DFT results

[PBE0@PBE] triclinic ordered Al0.25In0.75Se [P1], ultrathin sheet, 1 ML: calculated band gap = 3.1 eV
[WC] rock-salt PbTe [Fm-3m], (001) surface, 12.9 Å film (remark: doubtful: it includes the strain energy of another functional's geometry): surface energy = 0.2 J/m2
[DFT-PBEsol] monoclinic Ga2AlN3 [Cm]: lattice constant a = 11.62 Å, lattice constant b = 3.158 Å, lattice constant c = 7.494 Å, β of the conventional cell = 105.1 °
[DFT-PBE] alpha-cadmium sulphate [Pmn21]: energy of formation = -1.4 eV/atom; vs expt.: formation enthalpy -935 kJ/mol, or -1.62 eV/atom (298 K)
[HSE06@PBE] monoclinic GeSi2N4 [P21/m]: calculated band gap = 5.2 eV
[DFT-PBEsol] α-Sr2CrO4: net moment = 0.3 μB/atom
[DFT-r2SCAN] rock-salt barium selenide: volume = 37 Å³/atom; vs expt.: volume 35.94 Å³/atom (diffraction)
[DFT-r2SCAN] MgCdSn2O6 [R3], In substituting for Sn (site 1 of 2), 1 in 8: lattice constant a = 5.398 Å, lattice constant c = 14.43 Å, mean distance from the doped site to its 6 nearest neighbours = 2.171 Å, change in volume per atom = 0.497 %
[DFT-PBE] tetragonal TiSnO4 [I-4m2], (100) face, 5.7 Å thick film: electron affinity = 4.2 eV
[DFT-PBEsol] cubic LiHg2Bi [Fm-3m], neutral lithium antisite on the mercury site (Li_Hg), periodic cell with 32 atoms: density of states within about 0.4 eV of the Fermi level = 0.339 states/eV per atom
[PBE+D3(BJ)] trigonal CrI3 (chromium triiodide) [P3112], ultrathin sheet, 1 ML: cleavage energy = 0.3 J/m2
[DFT-PBE] orthorhombic HfO2 (hafnia) [Pbca], (001) face, 10.2 Å thick film: electron affinity = 3.5 eV; vs expt.: HfO2 (phase not stated): electron affinity 2.5 eV
[DFT (LDA)] TaNbAsP [Imm2], (010) surface, 3.4 Å film (remark: doubtful): work function = 5.1 eV
[DFT-PBE] monoclinic Al5AsSbP3 [Pm]: hole mass (harmonic mean over directions) = 0.342 m_e
[DFT-PBE] cubic Sr2TiMnO6 [Fm-3m], neutral titanium antisite on the strontium site (Ti_Sr), periodic cell with 40 atoms (remark: not the ground state; doubtful: the moment doesn't fit the electron count, so bands are partly filled on this k-mesh): net spin moment of the cell = 12.77 μB, largest spin moment on one atom = 2.899 μB
[DFT (LDA)] α-SnS [Pnma], (010) surface, 10.1 Å film (remark: doubtful): ionization energy = 5.1 eV; vs expt.: SnS (Pnma): ionisation energy 4.71 eV (single crystal, 300 K, XPS)